{"compound": "Pb3Ge2Sn", "space_group": "#156", "method": "PET-OMAD-S (machine-learned potential)", "elastic stiffness c44 [GPa]": 10.47}
{"compound": "α-TeVO4", "space_group": "P21/c", "system": "+4.5% uniaxial strain along [100], other dimensions held", "method": "DFT-PBE", "net magnetization [μB per atom]": 0.17}
{"compound": "GaB2N3", "space_group": "#44", "system": "+1.6% (001) biaxial strain, out-of-plane dimension fixed", "method": "DFT-PBEsol", "remark": "without LO-TO splitting", "maximum zone-center phonon frequency (no LO-TO splitting) [1/cm]": 918}
{"compound": "PbSe2O5", "space_group": "#14", "system": "ε = -1.5% along [010], all other strain components zero", "method": "HSE06@PBE", "calculated band gap E_g [eV]": 4.45}
{"compound": "SrSnTi2O6 (strontium tin titanium oxide)", "space_group": "#123", "method": "MACE-MPA-0 (machine-learned potential)", "formation energy from the elements [eV per atom]": -2.82}
{"compound": "ScZnAlO4 (scandium zinc aluminum oxide)", "space_group": "#160", "system": "(0001) in-plane biaxial strain of +1%", "method": "MACE-MPA-0 (machine-learned potential)", "energy relative to the unstrained structure [meV per atom]": 1.968, "mean in-plane stress σ_∥ (positive = tensile) [GPa]": 2.779}
{"compound": "Mg4SSe3", "space_group": "#6", "system": "-1.2% [001] uniaxial strain", "method": "DFT-PBEsol", "mean atomic volume [Å3/atom]": 25.1}
{"compound": "In4BP3As2", "space_group": "R3m", "method": "PET-OMat-S (machine-learned potential)", "formation energy from the elements [eV per atom]": 0.05}
{"compound": "LaFeAl2O6", "space_group": "R32", "system": "on the lattice of LaLuAl2O6", "method": "DFT-PBE", "nearest-neighbor distance averaged over all atoms [Å]": 1.987, "average of the 3 shortest interatomic distances from the Fe site [Å]": 2.039}
{"compound": "PbSrTi2O6 (lead strontium titanium oxide)", "space_group": "#38", "method": "MACE-MPA-0 (machine-learned potential)", "remark": "without LO-TO splitting", "maximum zone-center phonon frequency (no LO-TO splitting) [1/cm]": 774}
{"compound": "YScIn2N4 (yttrium scandium indium nitride)", "space_group": "#25", "system": "-0.8% [100] uniaxial strain", "method": "DFT-HSE06", "calculated minimum vertical band gap [eV]": 2.518}
{"compound": "CuBr (copper bromide)", "system": "two-dimensional crystal, with the lattice vectors of CuI", "method": "DFT-HSE06", "electron affinity χ [eV]": 3.20}
{"compound": "W3Mo2C5", "space_group": "Cm", "system": "-1.5% biaxial strain in the (100) plane", "method": "SevenNet-0 (machine-learned potential)", "mean atomic volume [Å3/atom]": 10.4}
{"compound": "LiFePO4", "space_group": "#148", "system": "(0001) in-plane biaxial strain of +3%", "method": "DFT-PBE", "remark": "not the ground state", "largest local magnetic moment (spin contribution) [μB]": 3.344, "energy relative to the unstrained structure [meV per atom]": 11.16, "mean in-plane stress σ_∥ (positive = tensile) [GPa]": 5.083, "lab value": "unstrained LiFePO4 (olivine, Pnma): ordered moment 3.93 μB (single crystal, for Fe, 10 K, single-crystal neutron diffraction)"}
{"compound": "BaMnIrAs2 (barium manganese iridium arsenide)", "space_group": "#119", "method": "SevenNet-0 (machine-learned potential)", "remark": "without LO-TO splitting", "maximum zone-center phonon frequency (no LO-TO splitting) [1/cm]": 207}
{"compound": "Ge3Si11", "space_group": "#44", "method": "SevenNet-l3i5 (machine-learned potential)", "mean atomic volume [Å3/atom]": 21.1}